First-principles data

PET-OMat-S (machine-learned potential) gives ordered AlSb<sub>0.25</sub>As<sub>0.75</sub> (P-43m) a cell volume per atom of 25.1 Å³ per atom.
PBE gives chalcopyrite-type NaPN<sub>2</sub> ((001)-plane biaxial strain: -2.4%) a cell volume per atom of 11.0 Å³ per atom. In experiments on unstrained NaPN2 (I-42d), the volume is 10.78 Å³/atom (diffraction).
r2SCAN predicts that Ta<sub>3</sub>VN<sub>4</sub>O<sub>4</sub> (Cm) has a cell volume per atom of 13.0 Å³ per atom.
PBE predicts that rocksalt HfN has a cell volume per atom of 11.8 Å³ per atom. Experimentally, it has a volume of 11.53 Å³/atom (diffraction).
PET-MAD-S 1.6 (machine-learned potential) predicts that In2NAs (R3m) (+3% biaxial strain in the (11-20) plane) has a cell volume per atom of 22.2 Å³ per atom.
vdW-DF-cx predicts that HfSeTe (P2/m) ([100] axis strained uniaxially by +2.4%) has a cell volume per atom of 27.6 Å³ per atom.
PBE predicts that CaPd<sub>2</sub>Si<sub>2</sub> (I4/mmm) (P = 6 GPa) has a cell volume per atom of 16.9 Å³ per atom.
SevenNet-l3i5 (machine-learned potential) gives δ-WN (P-6m2) ((0001)-plane biaxial strain: +1.6%) a cell volume per atom of 10.6 Å³ per atom. Measurements on unstrained WN (P-6m2) find a volume of 10.23 Å³/atom (diffraction).
PBEsol gives BaZr<sub>3</sub>O<sub>6</sub> (R32) (P = 15 GPa) a cell volume per atom of 12.5 Å³ per atom.
LDA gives CsKMgSe2 (P-4m2) a cell volume per atom of 31.9 Å³ per atom.
PBEsol gives In5P4As (R3m) a cell volume per atom of 25.9 Å³ per atom.
LDA+U predicts that LiBaLaTeO<sub>6</sub> (F-43m) has a cell volume per atom of 12.2 Å³ per atom.
LDA gives ordered AgInS<sub>0.5</sub>Se<sub>1.5</sub> (C2) ([100] axis strained uniaxially by -0.75%) a cell volume per atom of 25.5 Å³ per atom.
SevenNet-l3i5 (machine-learned potential) gives TiTaAl<sub>2</sub> (Pmmm) a cell volume per atom of 16.5 Å³ per atom.
PBEsol predicts that α-Ga<sub>2</sub>O<sub>3</sub> has a cell volume per atom of 9.7 Å³ per atom. As measured, Ga2O3 (C2/m) has a volume of 10.44 Å³/atom (273 K, diffraction).
WC gives ordered Ba<sub>0.5</sub>Ca<sub>0.5</sub>ZrO<sub>3</sub> (Fm-3m) a cell volume per atom of 14.3 Å³ per atom.
rVV10 gives Sn4S2TeSe (Pm) a cell volume per atom of 29.1 Å³ per atom.
SevenNet-l3i5 (machine-learned potential) gives WRh<sub>3</sub> (P6<sub>3</sub>/mmc) a cell volume per atom of 14.5 Å³ per atom. Measurements on it find a volume of 14.00 Å³/atom (diffraction).
PBEsol gives ordered PbGe<sub>0.5</sub>Si<sub>0.5</sub>O<sub>4</sub> (Pmmm) a cell volume per atom of 11.5 Å³ per atom.
PBE+D3(BJ) gives Pd<sub>3</sub>P<sub>2</sub>S<sub>8</sub> (P-3m1) ((0001)-plane biaxial strain: -1.5%) a cell volume per atom of 21.9 Å³ per atom. Measurements on unstrained Pd3P2S8 (P-3m1) find a volume of 22.54 Å³/atom (diffraction).
PBE predicts that L10 PtZn ((001)-plane biaxial strain: -1.2%) has a cell volume per atom of 14.5 Å³ per atom. Experimentally, unstrained PtZn (P4/mmm) has a volume of 14.40 Å³/atom (diffraction).
PBEsol gives ordered Hf<sub>0.5</sub>Ti<sub>0.5</sub>O<sub>2</sub> (P-42<sub>1</sub>m) ((001)-plane biaxial strain: +2.4%) a cell volume per atom of 11.8 Å³ per atom.
PET-OMAD-S (machine-learned potential) predicts that MoCoNiSi<sub>6</sub> (I4mm) has a cell volume per atom of 13.6 Å³ per atom.
PBE+U predicts that Na<sub>2</sub>LuCoF<sub>7</sub> (Imma) has a cell volume per atom of 14.5 Å³ per atom.